First-principles data

DSH predicts that strontium aluminate (#4) has a theoretical bandgap of 8.18 eV. Measurements on SrAl2O4 (P21) find an optical gap of 6.5 eV (onset of fundamental absorption in VUV spectra).
AK13 predicts that KInCl3 (R3) has a theoretical bandgap of 2.88 eV.
BEEF-vdW gives Ni$_6$Lu$_2$YCa$_3$ (#65) a theoretical bandgap of 0.00 eV.
GLLB-SC predicts that HgPbSe2 (P-4m2) has a theoretical bandgap of 0.72 eV.